First-principles data

| compound | space group | system | theory | remark | result | expt. |
|---|---|---|---|---|---|---|
| argutite (germanium oxide) | - | - | DFT (r2SCAN) | - | ε_∞ (isotropic average) 4.008; mean long-wavelength refractive index 2.002; optical anisotropy Δn (n_e − n_o) 0.081 | electronic permittivity 4.1 (in the basal plane), refractive index 2.05 (tetragonal, rutile); GeO2 (hexagonal, P3121): size of the birefringence 0.04 |
| CaZnSn | F-43m | - | hybrid DFT (HSE06) | - | formation energy -0.47 eV atom⁻¹ | - |
| Rb3AuI2 | I4/mmm | - | DFT (r2SCAN) | - | cell length a 5.153 Å; unit-cell edge length c 21.78 Å; volumetric mass density 4.061 g/cm³; average distance from each atom to its closest neighbor 3.587 Å | - |
| cubic caesium tantalate | - | - | hybrid DFT (HSE06) | - | calculated lowest direct bandgap 3.024 eV | - |
| Sr2NbO4 | I4/mmm | -1% uniaxial strain along [110] | hybrid DFT (HSE06) | - | softest optical mode frequency at q = 0 (negative if unstable) 86.31 cm^-1 | - |
| Hg₂GeSiAs₄ | I-42m | - | DFT (PBEsol) | - | bulk modulus B 62 GPa | - |
| TiNbZn₆ | P4/mmm | - | PET-OMat-S (machine-learned potential) | - | bulk modulus B 116 GPa | - |
| Ta2Ti2CN | Imm2 | - | DFT (r2SCAN) | - | formation energy -0.92 eV atom⁻¹ | - |
| Al₂Sn₂Se₃S | Fmm2 | -1.5% uniaxial strain along [010] | DFT (r2SCAN) | - | density of electronic states g(E) within roughly 0.2 eV on either side of the Fermi level 0.245 states/eV per atom; total energy per atom referenced to zero strain 0.508 meV atom⁻¹; uniaxial stress (+ tensile, − compressive) -0.451 GPa | - |
| Pt₅Rh | P-62m | - | DFT (PBEsol) | doubtful | density of electronic states g(E) within roughly 0.2 eV on either side of the Fermi level 2.000 states/eV per atom; intraband plasma energy for polarisation parallel to the basal plane 6.908 eV | - |
| Cu₂HgSiSe₄ | I-42m | -1.5% biaxial strain in the (001) plane | PET-OMAD-S (machine-learned potential) | - | total energy per atom referenced to zero strain 2.235 meV atom⁻¹; average in-plane normal stress (+ tensile, − compressive) -1.098 GPa | - |
| Mg₂Hg₃S₅ | R-3m | - | optB86b-vdW | - | formation energy -0.68 eV atom⁻¹ | - |
| Sn₂TeSe₄S₂ | C2 | - | r2SCAN+rVV10 | - | V/N 26.0 A^3/atom | - |
| BaNiLiGa | R3m | - | hybrid DFT (HSE06) | - | density of electronic states g(E) within roughly 0.2 eV on either side of the Fermi level 0.615 states/eV per atom; average v_F 4.003 10⁵ m/s | - |
| RbKAuAs | Ama2 | - | OFR2 | - | E − E(P21/m) 2.93 meV atom⁻¹ | - |
| ZrCuAg₂ | I4/mmm | - | DFT (PBEsol) | - | V/N 16.7 A^3/atom | - |